Computed values

| compound | symmetry | system | lab value | functional | remark | result |
|---|---|---|---|---|---|---|
| Cd2V2O7 | C2/m | - | a = 7.088, b = 9.091, c = 4.963 Å (on the paper's own axes) | PBEsol | - | crystal density 4.715 g cm⁻³; mean nearest-neighbor separation 1.806 angstrom; a 6.986 angstrom; lattice parameter b 9.056 angstrom; cell parameter along the c axis 5.014 angstrom; cell angle beta (conventional cell) 103.0 ° |
| Al5In2(100) | C2/m, monoclinic | slab thickness = 4.5 Å | - | LDA | - | theoretical band-gap energy 0.0 eV |
| HgMgS2(110) | P4/mmm, tetragonal | slab thickness = 10.9 Å | - | LDA | doubtful: it includes the strain energy of another functional's geometry | surface energy 0.6 J m-2 |
| Hf2GeN4 | Imma, orthorhombic | - | - | vdW-DF-C09 | doubtful: it includes the strain energy of another functional's geometry | heat of formation -1.3 eV per atom |
| CoIrGe2(100) | P2_1, monoclinic | slab thickness = 4.7 Å | - | PET-OMat-S (machine-learned potential) | - | surface energy 1.0 J m-2 |
| K4NaCl5 | R-3m | (11-20) surface, 6.6 Å film | - | PBE | - | E_vac − E_VBM 5.7 eV |
| AgCa2Si(010) | Amm2, orthorhombic | slab thickness = 5.9 Å | - | LDA | - | electronic density of states near the Fermi level (within about 0.2 eV) 0.683 states/eV per atom |
| Ag2BrI(11-20) | R3m, rhombohedral | slab thickness = 4.5 Å | - | RPBE+D3 | - | electron affinity χ 2.9 eV |
| HfSiSe (hafnium silicon selenide) | P4/nmm, tetragonal | (100) slab, slab thickness = 3.6 Å | - | HSE06 | - | theoretical band-gap energy 0.5 eV |
| Cu3InO2(0001) | R-3m, rhombohedral | slab thickness = 13.0 Å | - | LDA | doubtful: it includes the strain energy of another functional's geometry | surface energy 0.2 J m-2 |
| Al2MoTi3N2 | P3m1, trigonal | neutral N vacancy (next to 3 Mo and 3 Ti), 32-atom supercell, referenced to the pure elements | - | PBE | - | E_form 2.1 eV |
| TaSiC2 | P6_3mc, hexagonal | As-for-C substitution (next to 1 Si and 3 Ta), 1 out of 16 | - | PBE | - | electronic density of states near the Fermi level (within about 0.4 eV) 0.368 states/eV per atom |
| Zn3CdS4 | P-43m | - | - | PET-OMAD-S+D3(BJ) (machine-learned potential) | - | Debye characteristic temperature from elastic data 304.4 K |
| HfO2 | P42/nmc | (100) surface, 5.3 Å film | bulk HfO2 (phase not stated): band gap = 5.93 eV | RPBE | - | theoretical band-gap energy 2.5 eV |
| PbCdTe2 | R-3m | (11-20) surface, 4.4 Å film | - | PBEsol | - | surface energy 0.2 J m-2 |
| W2MoReS8 | - | neutral W vacancy in a sheet, 36-atom supercell, referenced to the pure elements | - | MACE-MPA-0 (machine-learned potential) | - | E_form 4.1 eV |
| SnHfS4 | C2/m, monoclinic | two-dimensional (2D) nanosheet, 1L | - | LDA | - | electron affinity χ 6.5 eV |
| Ga2Al5As7 | P1 | - | - | HSE06 | - | theoretical largest Eg near the Fermi energy 2.171 eV; theoretical E_gap (HOMO-LUMO) 2.171 eV |
| PtCoSi2(001) | P2_1, monoclinic | slab thickness = 4.8 Å | - | PBE | - | workfunction 4.9 eV |
| AlScYN3 | P3m1, trigonal | neutral Y on the Sc site, 24-atom supercell, referenced to the pure elements | - | LDA | doubtful: it includes the strain energy of another functional's geometry | E_form 0.6 eV |
| Ga3AlSb4 | P-43m, cubic | Ge-for-Sb substitution, 25% Ge-doped | - | PBE | - | a 6.107 angstrom; doped-site bond distance d_avg, averaged over the 4 nearest neighbours 2.514 angstrom |
| Ge3N4 (germanium nitride) | I-43d, cubic | neutral N vacancy, 28 atoms per supercell | - | PBEsol | - | mean radial displacement of the defect's first coordination shell (positive outward) -0.099 angstrom; maximum displacement of a host atom from its unrelaxed position 0.127 angstrom |
| tetragonal strontium carbide(110) | - | slab thickness = 14.6 Å | - | HSE06@PBE | - | electron affinity χ 2.6 eV |
| K2WBr3Cl3 | Fmm2 | - | - | r2SCAN | doubtful: the cell and its end members may not have kept one structure | mixing energy relative to K2WCl6 and K2WBr6 in the Fm-3m structure 2.591 meV atom⁻¹ |
| diamond cubic silicon(111) | Fd-3m, cubic | 6.3 Å layer with hydrogen surface passivation | - | PBE | - | E_vac − E_VBM 4.9 eV |
| AlGa3N4 | Pmc2_1, orthorhombic | Ge-for-Al substitution, 1 out of 4 | - | PBE | - | a 3.210 angstrom; lattice parameter b 11.11 angstrom; cell parameter along the c axis 5.241 angstrom; doped-site bond distance d_avg, averaged over the 4 nearest neighbours 1.936 angstrom; change in cell volume per atom 1.847 % |
| In (indium) | P6_3/mmc, hexagonal | (0001) slab, slab thickness = 13.6 Å | bulk In (I4/mmm): band gap = 0 eV (a metal, no gap) | LDA | - | theoretical band-gap energy 0.0 eV |
| rutile SnO2 | P42/mnm | (100) surface, 4.8 Å film | - | PBE+D3(BJ) | - | surface energy 1.4 J m-2 |
| SnPbSi6 | R3m | - | - | PBE | - | a 8.221 angstrom; cell parameter along the c axis 9.957 angstrom |
| In3Mg(100) | I4/mmm, tetragonal | slab thickness = 4.6 Å | - | PBE+D3(BJ) | - | electronic density of states near the Fermi level (within about 0.2 eV) 0.625 states/eV per atom |
| Al2ScInO6 | R3, rhombohedral | - | - | SevenNet-l3i5 (machine-learned potential) | - | polycrystalline shear modulus in the Voigt-Reuss-Hill approximation 92.02 GPa; E_Hill 234.6 GPa; elastic stiffness constant C11 350.3 GPa; elastic stiffness constant C12 156.3 GPa; elastic stiffness constant C13 91.03 GPa; elastic stiffness constant C33 237.8 GPa |
| In6P5As | Cm | (010) surface, 6.3 Å film | - | PBE | - | theoretical smallest valence-to-conduction band gap at the same k-point 0.821 eV |